Calculated properties

Formula & Symmetry & System & Theory & Mean atomic volume [A^3/atom] & experiment \\
\hline
Sc$_{2}$InAlN$_{4}$ & C2/m & - & DFT-LDA & 11 & - \\
KCrO$_{2}$ & C2/m & (100) biaxial strain, ε = +2% & PET-OMat-S (machine-learned potential) & 13 & unstrained KCrO2 (R-3m): volume = 11.97 Å³/atom (diffraction) \\